AsFeNi in P-62m by MACE-MPA-0 (machine-learned potential) (remark: not the ground state) => volume 12.9 Å^3/atom
Ge4PdSc5 in P4/mmm by PET-OMat-S (machine-learned potential) => volume 18.9 Å^3/atom
Au3InSb2 in Cmcm, -1% uniaxial strain along [100] by DFT (PBEsol) => volume 22.7 Å^3/atom
Hf2NOZr6 in P4/mmm, P4/mmm order with 67% unlike pairs by SevenNet-l3i5 (machine-learned potential) => volume 19.2 Å^3/atom
Au3Ba2Ge in Imm2 by DFT (r2SCAN) => volume 28.7 Å^3/atom
CH3Cl3Sn in Pnma, at 1 GPa by HSE06+D3 => volume 18.8 Å^3/atom; vs measured: CH3Cl3Sn (Pnma) at ambient pressure: volume = 20.38 Å³/atom (293 K, diffraction)
CoPd2 in Immm by MEAM (force field) => volume 13.4 Å^3/atom
Se4Ti5 in I4/m by PET-OMat-S (machine-learned potential) => volume 18.4 Å^3/atom
CoSbTi2 in P21/m by HISS => volume 16.6 Å^3/atom
rock-salt TiN in Fm-3m by SevenNet-0 (machine-learned potential) => volume 9.6 Å^3/atom; vs measured: volume = 9.51 Å³/atom (diffraction)
B2CeNi3 in P6/mmm by DFT (PBEsol) => volume 11.1 Å^3/atom
fergusonite YNbO4 in C2/c by DFT (r2SCAN) => volume 12.3 Å^3/atom; vs measured: volume = 12.22 Å³/atom (diffraction)